First-principles data

crystal & symmetry & method & remark & result & measured \\
\hline
K2CuP & Cmcm & r2SCAN meta-GGA & - & bulk elastic modulus 26 GPa & - \\
Sm16Zn7AlSb32 & I-42m & r2SCAN+rVV10 & - & modulus of elasticity in shear 35 GPa; elastic modulus 90 GPa & - \\
Mg2ZnO3 & Cmc21 & r2SCAN meta-GGA & - & mass per unit volume 3.80 g/cm³; formation energy with respect to competing phases 72 meV/atom; cohesive energy (E_coh) 4.69 eV per atom & - \\
GdMoO4F & P21/c & r2SCAN+U & - & modulus of elasticity in shear 37 GPa; elastic modulus 96 GPa & - \\
Mg4ZnO5 & C2/m, monoclinic & a hybrid's calculation of manganese's light (HSE06 ΔSCF on r2SCAN+U's structure, scaled to measurement) & - & emission energy Eem of Mn²⁺ 1.665 eV & - \\
Sr2InRuO6 & C2/m, monoclinic & r2SCAN meta-GGA & - & heat of formation -2.2 eV per atom & - \\
Sc15In32AlO72 & P3, trigonal & HSE06 hybrid DFT & - & calculated electronic band gap 4.0 eV & - \\
Ga3O3(PO4) & R3m, rhombohedral & HSE06 hybrid DFT & - & calculated Eg (direct) 5.39 eV; calculated band-gap energy (incl. SOC) 5.39 eV; mass per unit volume 4.79 g/cm³; formation energy with respect to competing phases 10 meV/atom & density = 4.843 g/cm³ (trigonal, calculated from X-ray cell) \\
double perovskite Sr2CaTeO6 & - & a search for surface states (r2SCAN) & may differ on a face or cut of like energy & calculated intrusion of empty surface bands into the bulk gap 1.59 eV; calculated band gap narrowing due to occupied surface states 0.73 eV; calculated combined extension of occupied and unoccupied surface states into the gap 2.32 eV & - \\
ScS2 & C2/m, monoclinic & r2SCAN meta-GGA & - & atomic volume 20 Å³ per atom & - \\
ilmenite NaBiO3 & R-3, rhombohedral & G0W0 with the Bethe-Salpeter equation (from r2SCAN) & - & energy of the lowest-lying direct excitonic state at the G₀W₀+BSE level 2.90 eV; calculated exciton binding energy included in the optical gap 0.46 eV & - \\
Y2Br3(20-1) surface & C2/m, monoclinic & HSE06, as a correction to r2SCAN+rVV10 & - & ionization energy (HSE06) 3.96 eV; EA (HSE06) 2.78 eV & - \\